trimanganese silicide (Mn$_3$Si) (P6$_3$/mmc) | DFT (PBEsol) (remark: not the ground state) | wavenumber of the lowest-lying optical phonon at the Brillouin zone centre (negative if imaginary) 147.0 cm^-1
Sc3Au2Ga (P4/mmm) | DFT (LDA) | cell volume per atom 18 Å3/atom
Mg$_2$Cd$_2$S$_3$Se (R3m), in the unit cell of Mg$_2$Zn$_2$S$_3$Se | DFT (r2SCAN) | calculated lowest direct band-gap energy E$_{dir}$ 2.514 eV
C16Co3CrNO14 (P21/m), at 2 GPa | DD-RSH-CAM | calculated electronic band gap 4.8 eV
Co$_5$Cu$_3$ (R-3m), (0001) plane strained biaxially by +1.5% | DFT (r2SCAN) | electronic density of states near the Fermi level (within about 0.2 eV) 0.707 states/eV per atom | spin polarization ratio near the Fermi energy -59.42 % | largest single-site spin moment (m$_{max}$) 1.921 μ_B
MgPb$_2$S$_2$Se (I4mm) | DFT (r2SCAN) | hole eff. mass (directional harmonic avg.) 0.314 m0
Fr$_2$KInCl$_6$ (Fm-3m) | PET-MAD-S 1.6 (machine-learned potential) | longitudinal wave speed c$_L$ in a polycrystal 2.895 km/s | polycrystalline shear wave velocity 1.527 km/s | Debye temperature from elastic wave velocities 158.7 K
Ca$_2$Nb$_2$SnGe (Cmcm), uniaxial strain ε = +1% along [010] | DFT (r2SCAN) | cell volume per atom 24 Å3/atom
zinc telluride (ZnTe) (Pnma), at 0.5 GPa | DFT (r2SCAN) | unit-cell parameter a 8.909 Å | lattice parameter b 4.250 Å | unit-cell edge length c 6.304 Å | theoretical density 5.371 g/cm3 | ⟨d$_{NN}$⟩ 2.588 Å | min. Te–1NN distance 2.588 Å [measured: ZnTe (zincblende, F-43m) at ambient pressure: density = 5.64 g/cm³]
Fe$_8$Au (Immm), ferromagnetic (001) sheets with alternating magnetization | HSE03 | calculated electronic band gap 0.0 eV
In$_2$GaAlO$_6$ (Cm) | PBE0@PBE | calculated electronic band gap 4.1 eV
Ge2C3 (Imm2) | r²SCAN+rVV10 | electronic density of states near the Fermi level (within about 0.2 eV) 0.138 states/eV per atom
CuIr$_7$ (Fm-3m), (001) plane strained biaxially by -3% | DFT (r2SCAN) | theoretical density 21.55 g/cm3 | ⟨d$_{NN}$⟩ 2.623 Å | min. Cu–1NN distance 2.623 Å | largest Cu–ligand distance in the first coordination shell 2.708 Å | strain along the (001) plane normal 3.211 %
Zr$_2$CN (C2/m) | PET-OMAD-S (machine-learned potential) | heat of formation -1.5 eV per atom
BaFeS2O8 (P-3m1), +1.5% uniaxial strain along [0001] | DFT (PBEsol) | magnetic moment per atom 0.3 μB per atom
Si$_3$C$_4$ (C2/m), sheared by +3% between the [100] and [010] axes | hybrid DFT (HSE06) | calculated lowest direct band-gap energy E$_{dir}$ 2.346 eV | hole eff. mass (directional harmonic avg.) 0.444 m0 | strain energy 6.045 meV atom⁻¹ | shear component of the stress tensor 6.587 GPa
Ca$_2$IrInO$_6$ (C2/m) | MACE-MPA-0 (machine-learned potential) | heat of formation -2.0 eV per atom
MgGeO3 (P21/m) | LC-ωPBE | calculated lowest direct band-gap energy E$_{dir}$ 11.12 eV [measured: MgGeO3 (Pbca): optical gap = 5.68 eV (polycrystal, 295 K, diffuse reflectance)]
Ba2MgSeO6 (Fm-3m), -2.4% biaxial strain in the (001) plane | DFT (r2SCAN) | median photon energy hν for optical transitions 10.26 eV | strain energy 10.50 meV atom⁻¹ | direction-averaged in-plane stress σ$_{ip}$ (positive for tension) -5.564 GPa
NaAg$_2$TlSe$_2$ (P-3m1) | hybrid DFT (HSE06) | cell volume per atom 25 Å3/atom
Ga4TeSeS2, 2D sheet, uniaxial ε = -1.5% along the shortest lattice translation | DFT (PBEsol) | in-plane lateral strain 0.365 %
Pt$_5$Ni$_4$Cu (P4/mmm) | BEEF-vdW (remark: doubtful: it includes the strain energy of another functional's geometry) | heat of formation -0.1 eV per atom
monoclinic hafnium dioxide | DFT (PBEsol) | energy relative to the fluorite phase -69.45 meV atom⁻¹
NpMn2 (Fd-3m) | DFT (PBEsol) (remark: doubtful) | electronic density of states near the Fermi level (within about 0.2 eV) 2.078 states/eV per atom | spin polarization ratio near the Fermi energy -5.35 % | largest single-site spin moment (m$_{max}$) 1.946 μ_B [measured: NpMn2 (cubic Laves phase (MgCu2 type), Fd-3m): ordered moment = 0.3 μB (for Np, neutron diffraction or Mössbauer)]